Calculations on Bi2Te3 (R-3m) with LDA yield a shear modulus (Hill average) of 25.93 GPa, a Young's modulus (Hill average) of 65.15 GPa, an elastic constant C11 of 85.49 GPa, an elastic constant C12 of 22.30 GPa, an elastic constant C13 of 33.15 GPa and an elastic constant C33 of 56.52 GPa. When it is measured, the shear modulus is 18 GPa (polycrystal, 300 K, resonant ultrasound), the Young's modulus is 47 GPa (polycrystal, 300 K, resonant ultrasound), the C11 is 68.5 GPa (280 K, ultrasound), the C12 is 21.77 GPa (single crystal, 300 K), the C13 is 27.04 GPa (single crystal, 300 K, sound velocity) and the C33 is 47.7 GPa (280 K, ultrasound).
Calculations on Ag7AuZn8 (Pm-3m) with MACE-MPA-0 (machine-learned potential) yield a shear modulus (Hill average) of 19.20 GPa, a Young's modulus (Hill average) of 53.78 GPa, an elastic constant C11 of 95.47 GPa, an elastic constant C12 of 87.82 GPa, an elastic constant C44 of 47.22 GPa and a highest zone-centre vibration of the computed cell of 162.8 cm⁻¹.
Calculations on PtPdGeSi (Pmn21) with SevenNet-l3i5 (machine-learned potential) yield a shear modulus (Hill average) of 29.17 GPa and a Young's modulus (Hill average) of 81.64 GPa.
Calculations on ordered Al0.5In0.5P (P-4m2) with GFN1-xTB (tight binding) yield a shear modulus (Hill average) of 29.15 GPa, a Young's modulus (Hill average) of 76.74 GPa, an energy of mixing from AlP and InP in the F-43m structure of -193.2 meV/atom, a Poisson's ratio (Hill average) of 0.316, a longitudinal speed of sound in a polycrystal of 5.520 km/s and a transverse speed of sound in a polycrystal of 2.861 km/s.
With SevenNet-l3i5+D3(BJ) (machine-learned potential), we obtain for Ge3SiO8 (C2/m) a shear modulus (Hill average) of 140.8 GPa and a Young's modulus (Hill average) of 352.2 GPa.
With PET-OMat-S (machine-learned potential), we obtain for Ga4AlAs5 (R3m) a shear modulus (Hill average) of 38.85 GPa, a Young's modulus (Hill average) of 96.05 GPa, a Poisson's ratio (Hill average) of 0.236, a Vickers hardness (empirical estimate) of 5.866 GPa, a longitudinal speed of sound in a polycrystal of 4.864 km/s and a transverse speed of sound in a polycrystal of 2.858 km/s.
With SevenNet-0 (machine-learned potential), we obtain for LaGe2NbO8 (I-4m2) a shear modulus (Hill average) of 48.50 GPa, a Young's modulus (Hill average) of 132.0 GPa, an elastic constant C11 of 258.4 GPa, an elastic constant C12 of 67.16 GPa, an elastic constant C13 of 116.6 GPa and an elastic constant C33 of 330.3 GPa.
Calculations on Pt3PdSi4 (Pmc21) with MACE-MPA-0 (machine-learned potential) yield a shear modulus (Hill average) of 65.63 GPa, a Young's modulus (Hill average) of 175.4 GPa, a highest zone-centre vibration of the computed cell of 362.9 cm⁻¹, a Poisson's ratio (Hill average) of 0.336, a longitudinal speed of sound in a polycrystal of 4.902 km/s and a transverse speed of sound in a polycrystal of 2.436 km/s.
Calculations on Mn4Fe8Co3Ni (I4mm) with MEAM (force field) (remark: doubtful: it relaxed to a cell whose proportions differ from the given one's by over 8%) yield a shear modulus (Hill average) of 59.26 GPa, a Young's modulus (Hill average) of 159.6 GPa, a highest zone-centre vibration of the computed cell of 275.2 cm⁻¹, an energy of mixing from MnFe2Co and MnFe2Ni in the P4mm structure of 3.336 meV/atom and a Poisson's ratio (Hill average) of 0.346.
With PBEsol, we obtain for InScGa2O6 (R3) a shear modulus (Hill average) of 79.03 GPa, a Young's modulus (Hill average) of 208.9 GPa, an elastic constant C11 of 328.9 GPa, an elastic constant C12 of 164.4 GPa, an elastic constant C13 of 124.4 GPa and an elastic constant C33 of 284.9 GPa.
Calculations on YScInGaN4 (P2/m) with SevenNet-l3i5 (machine-learned potential) yield a shear modulus (Hill average) of 66.83 GPa, a Young's modulus (Hill average) of 179.3 GPa, a highest zone-centre vibration of the computed cell of 650.2 cm⁻¹, a Poisson's ratio (Hill average) of 0.342, a longitudinal speed of sound in a polycrystal of 6.671 km/s and a transverse speed of sound in a polycrystal of 3.272 km/s.
Calculations on Fe2RhCo (Fm-3m) with MACE-MPA-0 (machine-learned potential) yield a shear modulus (Hill average) of 85.77 GPa, a Young's modulus (Hill average) of 227.2 GPa, an elastic constant C11 of 279.8 GPa, an elastic constant C12 of 183.8 GPa, an elastic constant C44 of 126.5 GPa and a Poisson's ratio (Hill average) of 0.325.
With MACE-MPA-0 (machine-learned potential), we obtain for ordered Mg0.5Zn0.5Al2O4 (F-43m) a shear modulus (Hill average) of 98.86 GPa, a Young's modulus (Hill average) of 253.1 GPa, a highest zone-centre vibration of the computed cell of 726.6 cm⁻¹, an energy of mixing from MgAl2O4 and ZnAl2O4 in the Fd-3m structure of -3.490 meV/atom, a Poisson's ratio (Hill average) of 0.280 and a longitudinal speed of sound in a polycrystal of 9.033 km/s.
With PET-MAD-S 1.6 (machine-learned potential), we obtain for Cs4Hg2TeS3 (Pm) a shear modulus (Hill average) of 3.74 GPa, a Young's modulus (Hill average) of 10.31 GPa, a highest zone-centre vibration of the computed cell of 359.8 cm⁻¹, a Poisson's ratio (Hill average) of 0.380, a longitudinal speed of sound in a polycrystal of 2.011 km/s and a transverse speed of sound in a polycrystal of 0.884 km/s.
With PET-OMat-S (machine-learned potential), we obtain for RuNiSi2 (P21) a shear modulus (Hill average) of 92.66 GPa, a Young's modulus (Hill average) of 242.5 GPa, a Poisson's ratio (Hill average) of 0.309, a longitudinal speed of sound in a polycrystal of 6.766 km/s, a transverse speed of sound in a polycrystal of 3.559 km/s and an elastic Debye temperature of 513.9 K.
With PBEsol, we obtain for MgHg3SO3 (P3m1) (remark: doubtful) a shear modulus (Hill average) of 5.42 GPa, a Young's modulus (Hill average) of 15.92 GPa, an elastic constant C11 of 101.0 GPa, an elastic constant C12 of 82.66 GPa, an elastic constant C13 of 69.43 GPa and an elastic constant C33 of 91.84 GPa.
With r2SCAN+rVV10, we obtain for monoclinic digallium trisulfide a shear modulus (Hill average) of 28.13 GPa, a Young's modulus (Hill average) of 68.95 GPa, a Poisson's ratio (Hill average) of 0.226, a longitudinal speed of sound in a polycrystal of 4.663 km/s, a transverse speed of sound in a polycrystal of 2.775 km/s and an elastic Debye temperature of 329.3 K.
Calculations on In3Ga3PAs5 (P3m1) with PET-OMat-S (machine-learned potential) yield a shear modulus (Hill average) of 30.40 GPa, a Young's modulus (Hill average) of 76.60 GPa, an elastic constant C11 of 94.98 GPa, an elastic constant C12 of 36.70 GPa, an elastic constant C13 of 24.83 GPa and an elastic constant C33 of 116.1 GPa.
Calculations on NaScAg2As2 (P-62m) with PET-MAD-S 1.6 (machine-learned potential) yield a shear modulus (Hill average) of 30.22 GPa, a Young's modulus (Hill average) of 77.78 GPa, an elastic constant C11 of 114.4 GPa, an elastic constant C12 of 45.86 GPa, an elastic constant C13 of 38.87 GPa and an elastic constant C33 of 81.35 GPa.
With PET-OMAD-S (machine-learned potential), we obtain for TiTaAl4 (Amm2) a shear modulus (Hill average) of 73.84 GPa, a Young's modulus (Hill average) of 184.3 GPa, a Poisson's ratio (Hill average) of 0.248, a longitudinal speed of sound in a polycrystal of 6.083 km/s, a transverse speed of sound in a polycrystal of 3.521 km/s and an elastic Debye temperature of 465.2 K.
Calculations on Si3GeSn2 (P3m1) with SevenNet-0 (machine-learned potential) yield a shear modulus (Hill average) of 7.75 GPa, a Young's modulus (Hill average) of 22.15 GPa, an elastic constant C11 of 71.88 GPa, an elastic constant C12 of 42.04 GPa, an elastic constant C13 of 39.26 GPa and an elastic constant C33 of 85.57 GPa.
Calculations on Ag2In5 (C2/m) with PET-MAD-S 1.6 (machine-learned potential) yield a shear modulus (Hill average) of 4.78 GPa, a Young's modulus (Hill average) of 13.92 GPa, a Poisson's ratio (Hill average) of 0.454, a longitudinal speed of sound in a polycrystal of 2.626 km/s, a transverse speed of sound in a polycrystal of 0.759 km/s and an elastic Debye temperature of 91.18 K.
Calculations on SnMoS4 (P-6m2) with PET-OMat-S+D3(BJ) (machine-learned potential) yield a shear modulus (Hill average) of 22.64 GPa, a Young's modulus (Hill average) of 59.32 GPa, an elastic constant C11 of 176.0 GPa, an elastic constant C12 of 53.04 GPa, an elastic constant C13 of 12.91 GPa and an elastic constant C33 of 52.98 GPa.
With PET-OMat-S (machine-learned potential), we obtain for ordered W0.5Mo0.5O3 (Pc) a shear modulus (Hill average) of 60.56 GPa, a Young's modulus (Hill average) of 138.6 GPa and a Poisson's ratio (Hill average) of 0.144.
Calculations on CsKPdBr4 (Pmmm) with PBE yield a shear modulus (Hill average) of 4.67 GPa, a Young's modulus (Hill average) of 11.97 GPa, a highest zone-centre vibration of the computed cell of 237.3 cm⁻¹ and an energy of mixing from K2PdBr4 and Cs2PdBr4 in the P4/mmm structure of 4.469 meV/atom.
With PET-OMAD-S (machine-learned potential), we obtain for AuZnP3 (C2/m) a shear modulus (Hill average) of 27.80 GPa and a Young's modulus (Hill average) of 74.23 GPa.
With MACE-MPA-0 (machine-learned potential), we obtain for ordered In0.75Ga0.25P0.25Sb0.75 (Amm2) a shear modulus (Hill average) of 19.06 GPa, a Young's modulus (Hill average) of 50.00 GPa, a highest zone-centre vibration of the computed cell of 275.1 cm⁻¹, an energy of mixing from Ga4PSb3 and In4PSb3 in the Amm2 structure of 30.30 meV/atom, a Poisson's ratio (Hill average) of 0.312 and a Vickers hardness (empirical estimate) of 2.878 GPa.
Calculations on PdPtSi2 (Pmn21) with MACE-MPA-0 (machine-learned potential) yield a shear modulus (Hill average) of 64.80 GPa, a Young's modulus (Hill average) of 171.9 GPa, a Poisson's ratio (Hill average) of 0.327, a longitudinal speed of sound in a polycrystal of 5.036 km/s, a transverse speed of sound in a polycrystal of 2.554 km/s and an elastic Debye temperature of 346.0 K.
Calculations on PtBi2 (I4/mmm) with MACE-MPA-0 (machine-learned potential) yield a shear modulus (Hill average) of 8.54 GPa, a Young's modulus (Hill average) of 24.02 GPa, an elastic constant C11 of 79.60 GPa, an elastic constant C12 of 56.65 GPa, an elastic constant C13 of 26.40 GPa and an elastic constant C33 of 42.66 GPa.
Calculations on Zr2Rh2BiSb (R3m) with PET-MAD-S 1.6 (machine-learned potential) yield a shear modulus (Hill average) of 53.28 GPa, a Young's modulus (Hill average) of 141.3 GPa, an elastic constant C11 of 206.8 GPa, an elastic constant C12 of 100.3 GPa, an elastic constant C13 of 100.5 GPa and an elastic constant C33 of 203.4 GPa.
With EAM (force field), we obtain for CoAl6 (C2/m) a shear modulus (Hill average) of 33.18 GPa and a Young's modulus (Hill average) of 87.90 GPa.
Calculations on ordered CdAs1.5P0.5 (C2) with PBEsol yield a shear modulus (Hill average) of 22.07 GPa, a Young's modulus (Hill average) of 57.17 GPa, a highest zone-centre vibration of the computed cell of 361.7 cm⁻¹, an energy of mixing from CdAs2 and CdP2 in the I4122 structure of 11.05 meV/atom, a Poisson's ratio (Hill average) of 0.295 and a longitudinal speed of sound in a polycrystal of 3.694 km/s.